Ru2N in P63/mmc, no. 194 / PET-OMat-S (machine-learned potential) / ΔEf 0.37 eV per atom
MgZn2O3 in P3m1, at 5 GPa / r2SCAN / V/N 11.5 Å^3/atom
Mg3HgO4 in Cmmm, no. 65 / PBEsol / G_Hill 61.26 GPa / E_VRH 161.7 GPa / polycrystalline Poisson's ratio ν (Hill average) 0.320 / polycrystalline longitudinal elastic wave velocity vl 5.960 km s⁻¹ / transverse elastic wave velocity in the polycrystal 3.067 km s⁻¹
calcium tungstate in P2/c, no. 13, biaxially strained by -1.6% in the (100) plane / HSE06 / calculated minimum vertical band gap 5.192 eV
N2S3O in Cc, no. 9, under 8 GPa pressure / MACE-MPA-0+D3(BJ) (machine-learned potential) (remark: doubtful: it relaxed to a cell whose proportions differ from the given one's by over 8%) / V/N 14.5 Å^3/atom
InGaAl2Sb3As in Cm, no. 8 / PBEsol / calculated electronic band gap 0.42 eV
In3Ga2As4P in Cm, no. 8 / SCAN+rVV10 (remark: doubtful: the cell isn't fully relaxed) / mh* (harmonic average over directions) 0.055 m₀ / ΔH_mix relative to Ga5As4P (Imm2) and In5As4P (Imm2) 19.57 meV atom⁻¹
Ca4S3Se in P4/mmm, at 0.5 GPa / r²SCAN+D4 / lowest optical phonon frequency at Γ (imaginary shown as negative) 77.07 1/cm / mean high-frequency relative permittivity 4.749 / orientationally averaged refractive index in the long-wavelength limit 2.179 / ne − no -0.003
Ti2W3 in R-3m, no. 166 / r2SCAN / calculated electronic band gap 0.00 eV
L10 NiFe in P4/mmm, no. 123, biaxially strained by +1.5% in the (110) plane / LDA (remark: doubtful) / average electron speed at the Fermi level 3.594 10⁵ m/s
BaSrNb4O12 in P2/m / MACE-MPA-0 (machine-learned potential) / bulk elastic modulus 112 GPa
LaPd2Ga3 in P6/mmm, no. 191 / MACE-MPA-0 (machine-learned potential) / V/N 19.0 Å^3/atom; vs measured: volume = 18.29 Å³/atom (diffraction)
cadmium gallium telluride in P-42m, no. 111 / RS-DDH / calculated minimum vertical band gap 1.323 eV
BaCaAg2Bi2 in C2/m, no. 12 / PBEsol / calculated electronic band gap 0.00 eV
NbMo2Se2Te4 in P-6m2, no. 187 / HSE06 / calculated electronic band gap 0.00 eV
YAlF6 in Fm-3m, no. 225, biaxially strained by -3% in the (001) plane / HISS / calculated electronic band gap 10.82 eV
CsNaCdS2 in P3m1 / WC / electron band mass 0.20 m₀
In2PbBr6 in R3 / PBEsol+D3(BJ) / calculated electronic band gap 1.92 eV
AuGaSe2 in I-42d / r2SCAN / lowest optical phonon frequency at Γ (imaginary shown as negative) -26.16 1/cm
Y3GaAlN5 in I4mm, no. 107 / AM05 (remark: doubtful: the gap is so narrow that the bands may be inverted) / electron band mass 0.58 m₀
MnAl2S2Se2 in P1, no. 1 / r2SCAN / net magnetization 0.71 μB/atom
Co4Si in I4/m, no. 87 / WC / net magnetization 0.91 μB/atom
sulfur in P3221, no. 154, -0.75% axial strain in the [0001] direction / HSE06+D3 / lowest optical phonon frequency at Γ (imaginary shown as negative) 19.04 1/cm
TiSiC2 in P63mc / rMS-RPBEl / electron band mass 0.40 m₀